Formula, Symmetry, Case, experiment, Theory, Remark, Result
fcc Ni, -, -, "ordered moment 0.6 μB (fcc, for Ni, 0 K, neutron diffraction)", r²SCAN, -, density of states within about 0.2 eV of the Fermi level 1.257 states/eV per atom; mean Fermi velocity 3.485 10⁵ m/s; spin polarisation near the Fermi level -77.18 %; largest spin moment on one atom 0.833 μB
Ru2Ni2CuAl5, P2/m, "+2.4% uniaxial strain along [001], other dimensions held", -, GGA-PBE, -, density of states within about 0.2 eV of the Fermi level 0.351 states/eV per atom
BaCoFeAs2, I-4m2, -, -, GGA-PBEsol, -, lattice constant a 3.864 Å; lattice constant c 12.70 Å; density 7.040 g/cm³; mean distance to the nearest neighbour 2.509 Å; shortest distance from Ba to its first shell of neighbours 3.343 Å; longest distance from Ba to its first shell of neighbours 3.864 Å
ordered AlP0.875As0.125, Cm, -, -, DFT-LDA, -, mean electron effective mass 0.31 electron masses
Mo2RhCoAl4, R-3m, under 12 GPa pressure, -, WC, -, net magnetic moment 0.3 μB per atom
2H-PbI2, -, (0001)-plane biaxial strain: -3.6%, -, MS2, -, hole mass (harmonic mean over directions) 0.604 m_e
MgCdZn2O4, Pm, -, -, r²SCAN, -, calculated band gap 1.2 eV
ordered Sn0.75Ge0.25O2, I-42m, (001)-plane biaxial strain: +1.2%, -, GGA-PBEsol, -, lattice constant a 5.012 Å; lattice constant c 10.52 Å; density 6.998 g/cm³; mean distance to the nearest neighbour 1.952 Å; shortest distance from O to its first shell of neighbours 1.800 Å; longest distance from O to its first shell of neighbours 2.203 Å
CuVSSe, Pmm2, "+1% equibiaxial strain in (001), other strain components zero", -, AM05, -, density of states within about 0.2 eV of the Fermi level 0.445 states/eV per atom; mean Fermi velocity 2.471 10⁵ m/s; spin polarisation near the Fermi level 99.95 %; largest spin moment on one atom 1.903 μB
hcp Co, P6_3/mmc, -, "ordered moment 1.71 μB (powder, for Co)", DFT-LDA, -, density of states within about 0.2 eV of the Fermi level 0.911 states/eV per atom; spin polarisation near the Fermi level -62.36 %; largest spin moment on one atom 1.606 μB
defect chalcopyrite ZnGa2Te4, -, -, -, PET-OMAD-S+D3(BJ) (machine-learned potential), -, volume 28 Å³ per atom
CrB2, P6_3/mmc, under 8 GPa pressure, "CrB2 (P6/mmm) at ambient pressure: band gap 0 eV (a metal, no gap)", GGA-PBE, -, calculated band gap 0.0 eV
PbSiGe2, P3m1, "+1.5% biaxial strain in the (0001) plane, other dimensions held", -, DFT-LDA, -, density of states at the Fermi level 0.259 states/eV per atom
Tl5RbCl5Br, Pmmm, (001)-plane biaxial strain: -2.4%, -, PET-OMat-S (machine-learned potential), -, "energy relative to the unstrained cell 3.584 meV/atom; mean in-plane stress, positive in tension -0.691 GPa"
CuIr, P-6m2, -, -, SCAN, doubtful, density of states within about 0.2 eV of the Fermi level 1.090 states/eV per atom
Pb3Ti2SnO9, Cm, -, -, GGA-PBEsol, -, volume 13 Å³ per atom
InGaZnO4, R3m, +0.8% biaxial strain in the (0001) plane, "unstrained InGaZnO4 (R-3m): band gap 3.27 eV (powder, optical gap)", HSEsol, -, calculated smallest direct gap 2.675 eV
ScGa2Al2N5, P1, -, -, r²SCAN, -, calculated band gap 2.4 eV
Pb2SnNbO6, P4/mmm, -, -, AM05, -, density of states within about 0.2 eV of the Fermi level 0.337 states/eV per atom
HfZrNbN3, P3m1, +3% [0001] uniaxial strain, -, PET-OMAD-S (machine-learned potential), -, "energy relative to the unstrained cell 7.352 meV/atom; uniaxial stress, positive in tension 6.582 GPa"
ordered Ge2.5Si0.5N4, F-43m, (001)-plane biaxial strain: -3%, -, HSE06@PBE, -, calculated band gap 2.8 eV
HfTiSSe3, P3m1, on the lattice of HfZrSSe3, -, PBE+D3(BJ), -, elastic constant C44 10.54 GPa; Poisson's ratio (Hill average) 0.166
MgZn5S6, P3m1, -, -, GGA-PBEsol, -, volume 20 Å³ per atom
FePt2Pd, P4/mmm, -, -, r²SCAN, not the ground state, density of states within about 0.2 eV of the Fermi level 0.660 states/eV per atom; mean Fermi velocity 4.237 10⁵ m/s; spin polarisation near the Fermi level -38.02 %; largest spin moment on one atom 3.570 μB
FeMo, Pm-3m, -, -, MACE-MPA-0 (machine-learned potential), -, volume 13 Å³ per atom
SrCaC2O6, Pmc2_1, -, volume 12.24 Å³/atom (diffraction), GGA-PBE, -, volume 13 Å³ per atom
ScGaO3, R3c, -, -, GGA-PBEsol, -, calculated smallest direct gap 3.747 eV
BaAg2S2, P-3m1, -, -, DFT-LDA, -, calculated smallest direct gap 0.767 eV
Hf3MoSi4, Pm, -, -, r²SCAN, -, density of states within about 0.2 eV of the Fermi level 0.376 states/eV per atom; spin polarisation near the Fermi level -3.91 %; largest spin moment on one atom 0.643 μB
α-cristobalite SiO2, -, -, "SiO2 (P42/mnm): optical gap 8.75 eV (single crystal, 290 K, optical absorption threshold)", r²SCAN, -, calculated smallest direct gap 6.333 eV
Ta2PdS6, -, "2D sheet, strained +3.2% along both in-plane axes", -, DFT-LDA, -, "density of states within about 0.2 eV of the Fermi level 0.132 states/eV per atom; energy relative to the unstrained cell 22.76 meV/atom; mean in-plane stress, positive in tension 3.447 N/m"
BaSrZrPbO6, Pmmm, -, -, GGA-PBE, -, formation energy -2.5 eV per atom